DFT results

- Li6Mn9Rh7O32 in R-3m: r2SCAN+U bulk modulus 125 GPa
- KCoPO$_4$·H$_2$O in Pc: r2SCAN+U bulk modulus 53 GPa
- YCuS2 in P3m1: r²SCAN bulk modulus 80 GPa
- YFeAl intermetallic in Pnma: r²SCAN bulk modulus 77 GPa
- lanthanum lutetium manganese germanide (LaLuMn$_4$Ge$_4$) in P4/mmm: r²SCAN bulk modulus 82 GPa
- lead bismuth magnesium oxide (PbBi$_2$MgO$_8$) in Imm2: r²SCAN bulk modulus 137 GPa
- Ni$_2$V$_2$O$_7$ (nickel pyrovanadate) in P2$_1$/c: r2SCAN+U bulk modulus 116 GPa
- radium hafnium oxide (RaHfO$_3$) in Pm-3m: r²SCAN bulk modulus 168 GPa
- mercury zinc oxide (Hg$_2$ZnO$_2$) in C2: r²SCAN bulk modulus 70 GPa
- calcium carbide (Ca$_2$C$_3$) in C2/m: r²SCAN bulk modulus 85 GPa; vs experimental value: bulk modulus 84 GPa (monoclinic C2/m, synchrotron powder XRD on decompression)
- copper iron aluminum oxide (Cu$_4$FeAl$_3$O$_8$) in P2/m: r2SCAN+U bulk modulus 178 GPa
- ThCo$_2$ intermetallic in P4$_3$32: r²SCAN bulk modulus 114 GPa
- cubic potassium tantalate: r²SCAN bulk modulus 209 GPa; vs experimental value: bulk modulus 230 GPa
- Zr$_2$Fe$_2$Sn intermetallic in P4/mbm: PBEsol bulk modulus 131 GPa
- CoMnO3(OH) in Pm: r2SCAN+rVV10 bulk modulus 214 GPa
- PbNiO$_3$ (lead nickelate) in Fd-3m: r²SCAN bulk modulus 164 GPa
- Co5AlSi2 in P4/mmm: PBEsol bulk modulus 226 GPa
- Hf$_7$Mg$_3$N$_{14}$Na$_3$Ta in R3: r²SCAN bulk modulus 183 GPa
- Ba$_{14}$I$_{14}$P$_6$Rb$_6$S in P-3: r²SCAN bulk modulus 20 GPa
- Pt$_2$CuAl intermetallic in I4/mmm: r²SCAN bulk modulus 217 GPa
- AlCdSbSe in R3m: r2SCAN+rVV10 bulk modulus 55 GPa
- Ti3P-type Nb$_3$Si in P4$_2$/n: r²SCAN bulk modulus 190 GPa
- lithium vanadium molybdenum nitride (LiV$_2$Mo$_4$N$_8$) in Cmcm: PBEsol bulk modulus 270 GPa
- Hf$_2$Os$_5$Al$_3$ intermetallic in R-3m, no spin: r²SCAN bulk modulus 241 GPa